monoclinic As2Se3 (P21/c): calculated and measured properties

### Volume
| source | value | notes |
|---|---|---|
| HSE06+D3(BJ) | 23.76 Å³/atom | calculated |
| r2SCAN+rVV10 | 26.15 Å³/atom | calculated |
| rVV10 | 26.67 Å³/atom | calculated |
| DFT-r2SCAN | 28.23 Å³/atom | calculated |
| r2SCAN+D4 | 26.58 Å³/atom | calculated |
| r2SCAN+D3(BJ) | 26.17 Å³/atom | calculated |
| PBE+D3(BJ) | 24.14 Å³/atom | calculated |
| experiment | 25.62 Å³/atom | diffraction |
| experiment | 25.93 Å³/atom | diffraction |